DFT results

formula, symmetry, case, functional, result, measured
Ti₃Ta₃Al₂C₄, "P3̄m1, No. 164", +4.5% [11̄00]/[0001] shear strain, r2SCAN, mean density of states in a window of roughly ±0.4 eV centred on EF 0.293 states/eV per atom, -
NbMoN₂, "P3̄m1, No. 164", "uniaxially strained by -3% along [0001], zero transverse strain", PBEsol, nearest-neighbor distance averaged over all atoms 2.149 Å; minimum distance from Nb to its nearest neighbors 2.176 Å; longest Nb–X distance (X = first-shell neighbor) 2.176 Å, -
Li₈VO₆, "R3̄, No. 148", "biaxial ε∥ = +1%, (0001) plane", SevenNet-0 (machine-learned potential), "strain energy Es 0.954 meV/atom; average in-plane normal stress (+ tensile, − compressive) 1.777 GPa", -
Ni, Fm-3m, -, LDA, elastic-constant Debye temperature TD 530.1 K, "Debye temperature 450 K (calorimetric, low-temperature limit)"
KNbO₂S, "P4mm, No. 99", "biaxial ε∥ = +1.5%, (001) plane", GW (G0W0@PBE), computed electronic band gap 2.84 eV, -
CuZn₃O₄, "Cm, No. 8", -, r2SCAN, mean distance between the copper site and the 4 closest atoms 1.975 Å, -
Ge₂InSbTe₅, "Cm, No. 8", lattice parameters set to Ge₂BiSbTe₅ values, r2SCAN, computed electronic band gap 0.23 eV, -
CsCl-type MgAu, -, "biaxial ε∥ = -1.5%, (111) plane", revPBE+D3(BJ), mean atomic volume 16.4 Å3/atom, unstrained MgAu (Pm-3m): volume 17.48 Å³/atom (diffraction)